DFT results

| Compound | Symmetry | Case | Theory | Result | measured |
|---|---|---|---|---|---|
| β-gallium oxide (100) surface | C2/m, #12 | 11.9 Å thick film | PBE | IP 7.02 eV | - |
| orthorhombic GeS | Pnma | sheet, 1 layer | r2SCAN | conduction band minimum below the vacuum level 3.27 eV | GeS (Pnma): electron affinity = 4.11 eV (photoemission ionisation energy minus band gap) |